DFT results

Within r2SCAN, cubic zinc copper oxide (Zn3CuO4) (space group P-43m, no. 215) is found to have a total magnetic moment per atom of 0.12 Bohr magnetons per atom. Within PBEsol, orthorhombic iron boride (Fe3B) (space group Pnma, no. 62) ((010) biaxial strain, ε_∥ = +2%, ε_⊥ = 0) is found to have a total magnetic moment per atom of 1.43 Bohr magnetons per atom. MnFeRhGe (space group F-43m) (-1.6% biaxial strain in the (111) plane) was studied in PBEsol, where its total magnetic moment per atom equals 1.01 Bohr magnetons per atom. hexagonal intermetallic NpAlGa (space group P6/mmm, no. 191) (ordered, space group P6/mmm, 40% unlike pairs) was studied in HISS, where its total magnetic moment per atom equals 1.42 Bohr magnetons per atom. Within r2SCAN, orthorhombic CrAsSe (space group Pca21, no. 29) (FM configuration) is found to have a total magnetic moment per atom of 1.00 Bohr magnetons per atom. TiTaCo4Ag2 (space group P-4m2) was studied in PBEsol, where its total magnetic moment per atom equals 0.09 Bohr magnetons per atom. Within r²SCAN+rVV10, CaMnO3 (space group Pm-3m) (remark: not the ground state) is found to have a total magnetic moment per atom of 0.60 Bohr magnetons per atom. Within PBEsol, cubic Cs2NaRuC6N6 (space group Fm-3m, no. 225) is found to have a total magnetic moment per atom of 0.06 Bohr magnetons per atom. Within PBEsol+SOC, tetragonal rubidium osmium oxide (Rb3OsO4) (space group I4/mmm, no. 139) is found to have a total magnetic moment per atom of 0.12 Bohr magnetons per atom. As measured, Mn3Ge (D0_22, I4/mmm) at ambient pressure has a saturation moment per atom of 0.23 μB (298 K, composition Mn3.4Ge). Within r2SCAN, hexagonal manganese germanide (Mn3Ge) (space group P63/mmc, no. 194) (pressurized to 12 GPa) is found to have a total magnetic moment per atom of 1.32 Bohr magnetons per atom. monoclinic intermetallic RuCo2Ni (space group Cm, no. 8) (applied [100]–[010] shear of +0.75%) was studied in rSCAN, where its total magnetic moment per atom equals 1.24 Bohr magnetons per atom. BaLuCuFeO5 (space group P4mm) was studied in MS-PBEl (remark: not the ground state), where its total magnetic moment per atom equals 0.54 Bohr magnetons per atom. cubic intermetallic Ni7Mg (space group Fm-3m, no. 225) ((001) biaxial strain, ε = +1%) was studied in WC (remark: doubtful), where its total magnetic moment per atom equals 0.40 Bohr magnetons per atom. tetragonal scandium titanium bismuth oxide (ScTi2BiO6) (space group I4mm, no. 107) was studied in HSE06, where its total magnetic moment per atom equals 0.20 Bohr magnetons per atom. orthorhombic strontium copper oxide (SrCuO2) (space group Cmcm, no. 63) (uniaxial [010] strain of +2%) was studied in OFR2, where its total magnetic moment per atom equals 0.17 Bohr magnetons per atom. Within PBEsol, Ni8N (space group P42/mnm) is found to have a total magnetic moment per atom of 0.28 Bohr magnetons per atom. rhombohedral RuCo3GeSi3 (space group R3, no. 146) ((0001) biaxial strain, ε = -3%) was studied in AM05 (remark: doubtful: the smearing may have much effect on the result), where its total magnetic moment per atom equals 0.00 Bohr magnetons per atom. Within rVV10+SOC, NpO2F2 (space group R-3m) (+3% uniaxial strain along [11-20], other dimensions held) is found to have a total magnetic moment per atom of 0.15 Bohr magnetons per atom. Within r²SCAN+rVV10, monoclinic CrAs3Se6S2 (space group C2/m, no. 12) is found to have a total magnetic moment per atom of 0.16 Bohr magnetons per atom. Experimentally, Mn2CoAl (F-43m) has a saturation moment per atom of 0.515 μB (polycrystal, 5 K, SQUID VSM magnetisation). Within HSE12, inverse Heusler Mn2CoAl (space group F-43m, no. 216) (remark: doubtful) is found to have a total magnetic moment per atom of 0.49 Bohr magnetons per atom. Within HSE12s, tetragonal intermetallic TaCoNiGa (space group P4/nmm, no. 129) is found to have a total magnetic moment per atom of 0.40 Bohr magnetons per atom. tetragonal intermetallic Ni5Co2Sn (space group I4/mmm, no. 139) (pressurized to 2.5 GPa) was studied in r2SCAN, where its total magnetic moment per atom equals 0.75 Bohr magnetons per atom. Within r²SCAN+rVV10, orthorhombic rhenium hafnium selenide (ReHfSe4) (space group Cmmm, no. 65) is found to have a total magnetic moment per atom of 0.30 Bohr magnetons per atom. monoclinic magnesium vanadium fluoride (MgVF5) (space group C2/c, no. 15) was studied in r2SCAN, where its total magnetic moment per atom equals 0.29 Bohr magnetons per atom. Within PBEsol, tetragonal titanium niobium oxide (TiNbO4) (space group I-4m2, no. 119) is found to have a total magnetic moment per atom of 0.09 Bohr magnetons per atom. Within r2SCAN, monoclinic hafnium tantalum titanium oxide (HfTaTi2O8) (space group C2/m, no. 12) ((001) biaxial strain, ε = +1.5%) is found to have a total magnetic moment per atom of 0.08 Bohr magnetons per atom. cubic chromium arsenide (CrAs2) (space group Pa-3, no. 205) was studied in rSCAN, where its total magnetic moment per atom equals 0.97 Bohr magnetons per atom. In experiments on BiFeO3 (perovskite), the saturation moment per atom is 0.01 μB (in a saturating field, 5 K, weak ferromagnetism of canted antiferromagnet, epitaxial film, SQUID magnetometry). T-phase BiFeO3 (uniaxial [110] strain of -1.2%) was studied in r²SCAN+rVV10, where its total magnetic moment per atom equals 0.00 Bohr magnetons per atom. monoclinic intermetallic Co2Pd2Ni3 (space group Cm, no. 8) (applied [010]–[100] shear of +3%) was studied in r2SCAN, where its total magnetic moment per atom equals 0.96 Bohr magnetons per atom. cubic CsMnC3N3 (space group Fm-3m, no. 225) (uniaxial [111] strain of -2.25%) was studied in PBEsol, where its total magnetic moment per atom equals 0.12 Bohr magnetons per atom. Within PBEsol+SOC, HfTiVTe6 (space group P3m1) (+1.6% biaxial strain in the (0001) plane) is found to have a total magnetic moment per atom of 0.14 Bohr magnetons per atom. trigonal RbFeO6I (space group P312, no. 149) (pressurized to 5 GPa) was studied in PBEsol+U+SOC, where its total magnetic moment per atom equals 0.38 Bohr magnetons per atom.